Simulation summary

* NaAsS$_{2}$ [C2/c]: DFT-PBE net moment 0.0 μB/atom
* RbNaSiF$_{6}$ [F$\bar{4}$3m]: PBEsol, quasi-harmonic to first order mean linear thermal expansion at 300 K by PBEsol 33.5 10⁻⁶/K, mean Grüneisen parameter at 300 K by PBEsol 1.40
* SrCaPb [P$\bar{6}$2m]: DFT-r2SCAN volume 36 Å³/atom; vs measured: SrCaPb (Pnma): volume = 35.84 Å³/atom (diffraction)
* Fe$_{3}$Rh$_{5}$ [P4/mmm]: DFT-r2SCAN energy of formation -0.1 eV/atom
* TiP$_{2}$Se$_{3}$S$_{3}$ [P$\bar{3}$]: DFT-r2SCAN volume 26 Å³/atom
* Sr$_{3}$ZnRhO$_{6}$ [R$\bar{3}$c]: DFT-r2SCAN volume 13 Å³/atom; vs measured: volume = 13.48 Å³/atom (diffraction)
* PbF$_{2}$ [P$\bar{6}$2m]: G0W0 with spin-orbit coupling computed band gap 5.2 eV; vs measured: PbF2 (CaF2 type, Fm-3m): band gap = 5.0 eV (approximate)
* LaCoNi$_{4}$ [P6/mmm]: DFT-r2SCAN largest atomic moment 1.72 μB, magnetisation 0.40 T, size of the spin polarisation at Fermi level 67 %, lead of parallel spins over the best other order 12 meV per magnetic atom
* ReTeSe [F$\bar{4}$3m]: DFT-r2SCAN volume 23 Å³/atom
* CaPoF$_{6}$ [P$\bar{1}$]: DFT-HSE06 energy of formation -2.9 eV/atom
* Pr$_{2}$O$_{3}$ [R$\bar{3}$c]: DFT-r2SCAN volume 17 Å³/atom; vs measured: Pr2O3 (P321): volume = 15.40 Å³/atom (diffraction)
* CrSeI [F$\bar{4}$3m]: r2SCAN+rVV10 splitting of the conduction edge between the spins 0.81 eV
* La$_{2}$Co$_{3}$ [Cmce]: DFT-PBE volume 19 Å³/atom; vs measured: volume = 19.59 Å³/atom (diffraction)
* Gd$_{2}$Be$_{2}$O$_{5}$ [Cc]: DFT-PBE density 7.08 g/cm³, energy above competing phases 74 meV/atom, cohesive energy 6.45 eV/atom
* NaFeN [P4/nmm]: r2SCAN+rVV10 energy of formation -0.1 eV/atom
* Hf$_{2}$RuAu$_{2}$ [I4/mmm]: DFT-r2SCAN bulk modulus 181 GPa
* SrNb$_{2}$O$_{6}$ [Pmm2]: PBEsol, harmonic lowest optical phonon at Γ (negative if imaginary) by PBEsol -54 cm⁻¹, highest phonon at Γ without the LO shift by PBEsol 854 cm⁻¹, lowest phonon among the waves that double the cell (negative if imaginary) by PBEsol -37 cm⁻¹, most imaginary phonon (negative, or 0 if there is none) by PBEsol -54 cm⁻¹, top of the phonon spectrum by PBEsol 956 cm⁻¹
* SrZnAs$_{2}$ [Imm2]: DFT-r2SCAN net moment 0.0 μB/atom
* LiMnS2 [I-42d]: DFT-r2SCAN largest atomic moment 3.65 μB, magnetisation 0.57 T, size of the spin polarisation at Fermi level 100 %, lead of parallel spins over the best other order 46 meV per magnetic atom
* Y$_{2}$Al$_{2}$C$_{3}$ [R$\bar{3}$m]: r2SCAN+D3 computed band gap 0.0 eV
* Cs$_{3}$Bi$_{2}$Cl$_{9}$ [R$\bar{3}$m], gap: HSE06: the Bethe-Salpeter equation (on r2SCAN's bands, from HSE06's gap) photon energy of the first bright exciton (counted from HSE06's gap) 3.29 eV
* Ruddlesden–Popper Sr$_{3}$Ti$_{2}$O$_{7}$ [I4/mmm]: DFT-HSE06 computed band gap 3.4 eV; vs measured: band gap = 3.22 eV (powder, photoelectrochemical photocurrent spectrum)
* RbAuF4 [I4/mcm]: the Bethe-Salpeter equation (on r2SCAN's bands) binding energy of the lowest singlet exciton by the Bethe-Salpeter equation 4.676 eV, height of the lowest singlet exciton above the lowest triplet 478.9 meV
* NaV$_{2}$F$_{6}$ [P4/nbm]: r2SCAN+U computed band gap 0.2 eV